## manganese aluminum silicide Mn6AlSi (Pm-3, no. 200), lattice fixed to that of Mo6AlSi
GGA-PBE results
⟨dNN⟩: 2.531 Å
⟨dNN⟩ (Mn site, 14-fold coordination): 2.870 Å

## tin platinum sulfide SnPtS4, 2D sheet, +1.2% in-plane biaxial strain
GGA-PBEsol results
⟨dNN⟩: 2.419 Å
thickness d from the bottommost to the topmost atom: 2.758 Å
distance from platinum to the closest atom in its first coordination shell: 2.384 Å
maximum distance from Pt to its first-shell neighbors: 2.394 Å

## sodium bismuth selenide Na3BiSe3 (P2_13, no. 198)
HSE06@PBE results
theoretical direct band gap: 2.647 eV

## germanium dioxide (GeO2) (Pccn, no. 56), under biaxial strain of +3% in the (001) plane
r²SCAN results
average volume per atom: 16.3 Å³ per atom
expt.: unstrained GeO2 (P42/mnm): volume = 9.20 Å³/atom (diffraction)

## InGaAs2 (P3m1)
SevenNet-l3i5+D3(BJ) (machine-learned potential) results
ΔEf: -0.21 eV/atom

## TaSiC2 (R3m, no. 160)
GGA-PBEsol results
electronic DOS in a window of about ±0.2 eV centered on the Fermi energy: 0.385 states/eV per atom
mean magnitude of the group velocity on the Fermi surface: 3.719 10⁵ m/s

## SeMoO6 (P4/mmm), on the lattice of WMoO6
r²SCAN results
theoretical E_gap: 0.00 eV

## VFe2Al (Fm-3m)
r²SCAN results
average volume per atom: 11.3 Å³ per atom

## Cd6S3Se2Te (P4/mmm, no. 123), under an applied pressure of 2 GPa
GGA-PBE results
cell length a: 3.995 Å
c-axis lattice parameter: 16.93 Å
crystal density: 6.493 g/cm3
⟨dNN⟩: 2.767 Å
distance from sulfur to the closest atom in its first coordination shell: 2.773 Å
maximum distance from S to its first-shell neighbors: 2.915 Å

## CeC3O6H3 (R3m, no. 160)
GGA-PBEsol results
average volume per atom: 10.2 Å³ per atom
expt.: volume = 10.49 Å³/atom (296 K, diffraction)

## intermetallic LiPt6Pd (P4/mmm, no. 123), uniaxial strain ∥ [001]: -2%
GGA-PBE results
electronic DOS in a window of about ±0.2 eV centered on the Fermi energy: 1.067 states/eV per atom
energy relative to the unstrained structure: 2.745 meV atom⁻¹
applied uniaxial stress (σ > 0 for tension): -2.927 GPa

## Cd4Zn2S5Te (P3m1, no. 156), under an applied pressure of 1 GPa
GGA-PBE results
average volume per atom: 25.1 Å³ per atom

## Pr2CoTiO6 (Fm-3m)
HSE results
remark: doubtful: the run may have ended in a false, metastable or unconverged electronic or spin state
maximum spin magnetic moment on a single atom: 2.213 Bohr magnetons

## TaMo (R-3m)
MACE-MPA-0 (machine-learned potential) results
ΔEf: 0.20 eV/atom

## Al6AsSb5 (Cm, no. 8)
GGA-PBEsol results
average volume per atom: 28.2 Å³ per atom

## nickel copper gallium antimonide Ni2Cu9Ga2Sb (Amm2, no. 38)
GGA-PBE results
maximum spin magnetic moment on a single atom: 0.000 Bohr magnetons